DFT results

compound; symmetry; system; experimental value; method; calculated band gap [eV]
Ge3La4Sn; Cm, no. 8; -; -; HSE; 0.00
Tl2PbICl3; Cm; -; -; MVS; 3.09
MoRh2Zn; I4/mmm, no. 139; -; -; WC; 0.00
CrNi4; I4/m, no. 87; lattice parameters set to WNi4 values; -; BLYP; 0.00
15R-SZn; -; -; SZn (phase not stated): band gap 3.54 eV (298 K); HSE; 3.44
AsNb4P3; Pmm2, no. 25; -3% (001) biaxial strain; -; MS-PBEl; 0.00
Br4Se4TiZr; C2, no. 5; lattice parameters set to ZrTiS4Br4 values; -; rVV10; 0.78
AsIn6P3Sb2; P3m1, no. 156; uniaxial strain ε = -0.5% along [1-100]; -; HISS; 0.34
gray As; R-3m, no. 166; uniaxial [11-20] strain of -3%, laterally clamped; unstrained As (amorphous): band gap 1.18 eV (300 K); HSE06+D3(BJ); 0.00
Ti2Sn2Te3SSe4; P1; -; -; HSE; 0.93
Cu6InSn; P-6m2, no. 187; -; -; r²SCAN; 0.00
Ag2GeHgS2Se2; Fmm2, no. 42; -; -; GGA-PBEsol; 0.00
cubic InN; -; uniaxial strain ε = +2.4% along [111]; unstrained InN (zincblende, F-43m): band gap 0.61 eV (direct); HSE; 0.38
Ba3Se5Ti; I4/mcm, no. 140; lattice parameters set to Ba3SiSe5 values; -; HSE; 1.78
AlAsSe3; C2/m, no. 12; -; -; HSE06+D3(BJ); 1.60
In2Al3P5; I-4m2; at 1 GPa; -; HSE; 2.22
HfO3Sn; R3m, no. 160; -; -; HSE; 3.74
La2O2S; Pnnm; -; -; r²SCAN; 3.26
HgCd3STe3; R3m; -; -; B3LYP; 0.88
NaCl-type ScSe; -; +2% (001) biaxial strain; -; GW (G₀W₀@PBEsol); 0.00
Br4Cl2HfNa2; C2/m, no. 12; lattice parameters set to In2HfCl2Br4 values; -; MVS; 3.97
GaAlAsSb; Pmm2; -0.8% biaxial strain in the (001) plane; -; HSE; 0.82
Mo3O12W; Cm, no. 8; +1.2% (001) biaxial strain; -; HSE; 2.70
scheelite-type CaMoO4; I41/a, no. 88; -0.5% (110) biaxial strain; unstrained CaMoO4 (tetragonal scheelite, I41/a): band gap 3.79 eV (powder, UV-vis diffuse reflectance); HSE; 5.04
BaCa2O3S3Zn3; R3, no. 146; -; -; HSE; 3.79
CuGdO2; P63/mmc, no. 194; -; -; HSE; 3.82
Pt; Fm-3m; -; band gap 0 eV (a metal, no gap); vdW-DF3-opt1; 0.00
BaCaSe4Sr2; Cmmm, no. 65; -; -; TPSSh; 2.71
AuBaCaP; F-43m, no. 216; -; -; GGA-PBEsol; 0.46
InNbO4; F-43m, no. 216; -; -; DD-RSH-CAM; 8.98
InLiSSe; I212121, no. 24; uniaxial strain ε = -3% along [100]; -; GGA-PBEsol; 1.81
4H-CSi; -; +1% (10-10) biaxial strain; unstrained CSi (4H, P63mc): band gap 3.1 eV (298 K); GFN1-xTB (tight binding); 2.32